Q: What does PBE give for MgAlSi [P4/nmm] (on the lattice of NaAlSi)?
A: The N(E) within ~0.2 eV of E_F is 0.413 states/eV per atom.

Task: estimate the AM05 result for fcc Ir [Fm-3m] (+3.6% uniaxial strain along [001], other dimensions held).
Answer: N(E) within ~0.2 eV of E_F 0.960 states/eV per atom, avg. Fermi velocity v_F 7.607 10⁵ m/s, directionally averaged bare plasma frequency 10.32 eV, ab-plane unscreened plasma frequency 10.25 eV, ω_p ∥ c 10.45 eV and direction-averaged ρλ 3.775 10⁻¹⁶ Ω m²
Measurements on Ir (Fm-3m) find a product of resistivity and mean free path of 3.8 10⁻¹⁶ Ω m² (film, 295 K, by Fuchs' model, Fuchs-Sondheimer fit of resistivity against thickness).

Task: estimate the revPBE result for hexagonal LaAuGe [P6_3mc, hexagonal] (ε_[0001] = +0.8%, uniaxial) (remark: doubtful).
Answer: N(E) within ~0.2 eV of E_F 0.283 states/eV per atom

Task: estimate the PBE+D3(BJ) result for face-centered cubic Al (+1% equibiaxial strain in (110), other strain components zero).
Answer: N(E) within ~0.2 eV of E_F 0.401 states/eV per atom, avg. Fermi velocity v_F 14.35 10⁵ m/s, directionally averaged bare plasma frequency 12.39 eV, direction-averaged ρλ 5.081 10⁻¹⁶ Ω m², elastic strain energy 1.813 meV atom⁻¹ and mean in-plane stress σ_∥ (positive = tensile) 1.891 GPa
Measurements on unstrained Al (Fm-3m) find a plasma energy of 12.5 eV (Drude fit to optical data) and a product of resistivity and mean free path of 7.6 10⁻¹⁶ Ω m² (single crystal, by Fuchs' model, residual resistivity against thickness).